When W₂O₃ (tungsten(III) oxide) [R3̄c] is calculated with r2SCAN+U, the computed energy gap is 2.09 eV. We ran hybrid DFT (HSE06) on BaReO3 [C2/m] and found that its computed energy gap is 1.75 eV. We ran DFT (r2SCAN) on Be₂B₂O₅ [Cmc2₁] and found that its computed energy gap is 8.35 eV. When Ag₃SbO₃ [P3̄] is calculated with r2SCAN+rVV10, the computed energy gap is 0.00 eV. When Mg2Sb2O7 [P-1] is calculated with hybrid DFT (HSE06), the computed energy gap is 3.19 eV. We ran r2SCAN+rVV10 on KTlBr₄ [I4₁/a] and found that its computed energy gap is 1.99 eV. When Ga₃Al₁₀O₁₇ [P1̄] is calculated with DFT (r2SCAN), the computed energy gap is 0.00 eV. We ran hybrid DFT (HSE06) on Sc₃WO₆ [P1̄] and found that its computed energy gap is 2.31 eV. We ran hybrid DFT (HSE06) on Fe3AlN4 [P-43m] and found that its computed energy gap is 1.94 eV. We ran r2SCAN+U on LaMnRhO4 [P-1] and found that its computed energy gap is 0.40 eV. When MnAuNbS₄ [I222] is calculated with HSE06+D3, the computed energy gap is 1.72 eV. When LiSi₂N₃ [Pbcn] is calculated with hybrid DFT (HSE06), the computed energy gap is 6.31 eV. In the lab, LiSi2N3 (Cmc21) shows an optical gap of 6.4 eV (the energy of exciton creation, at an unstated temperature, by diffuse reflectance). When (NH₄)₃Ta₃Cl₁₀ [R3̄m] is calculated with DFT (r2SCAN), the computed energy gap is 1.62 eV. When Ti₃MoAl₂ [P4/mmm] is calculated with DFT (r2SCAN), the computed energy gap is 0.00 eV. When Cu₃(PO₄)₂ (copper(II) phosphate) [P2₁/c] is calculated with hybrid DFT (HSE06), the computed energy gap is 3.83 eV. We ran hybrid DFT (HSE06) on MgCN₂ (magnesium cyanamide) [I4̄2d] and found that its computed energy gap is 5.53 eV. When Mo2Re2H3 [Pbam] is calculated with DFT-PBEsol, the computed energy gap is 0.00 eV. When BiTa₃O₉ [P2₁/m] is calculated with GW (G₀W₀@r2SCAN), the computed energy gap is 4.56 eV. When RbHg₂O₂ [C2/m] is calculated with hybrid DFT (HSE06), the computed energy gap is 1.98 eV. We ran hybrid DFT (HSE06) on BiRu3O9 [P3c1] and found that its computed energy gap is 1.08 eV. We ran hybrid DFT (HSE06) on cadmium chromium selenide spinel and found that its computed energy gap is 1.30 eV. As measured, CdCr2Se4 (Fd-3m) has a band gap of 1.3 eV (spinel, 298 K, approximate). We ran hybrid DFT (HSE06) on BeB₂C₂ [Pmmn] and found that its computed energy gap is 1.08 eV. We ran r2SCAN+rVV10 on LaAlSiS₅ [P2₁2₁2₁] and found that its computed energy gap is 2.66 eV. We ran r2SCAN+U on CuCoB₂O₅ [C2/c] and found that its computed energy gap is 1.61 eV. When GdMnO₃ (gadolinium manganite) [Pnma] is calculated with r2SCAN+U, the computed energy gap is 0.47 eV. Measurements on it find a band gap of 1.2 eV (UV-visible absorption). We ran DFT (r2SCAN) on YMgAuO₃ [R3̄m] and found that its computed energy gap is 2.34 eV. When BaCaSi [Pnma] is calculated with hybrid DFT (HSE06), the computed energy gap is 0.64 eV. When W₃O₅ [Pnma] is calculated with hybrid DFT (HSE06), the computed energy gap is 0.53 eV. We ran hybrid DFT (HSE06) on Mg₃(BO₃)(CO₃)(OH) [Cm] and found that its computed energy gap is 6.66 eV. We ran DFT-PBEsol on LuScCr₄Si₄ [P4/mmm] and found that its computed energy gap is 0.00 eV. When Tl₂InTaS₅ [I4/mmm] is calculated with DFT (r2SCAN), the computed energy gap is 0.19 eV. We ran DFT (r2SCAN) on MnPt₂ [P4/mmm] and found that its computed energy gap is 0.00 eV.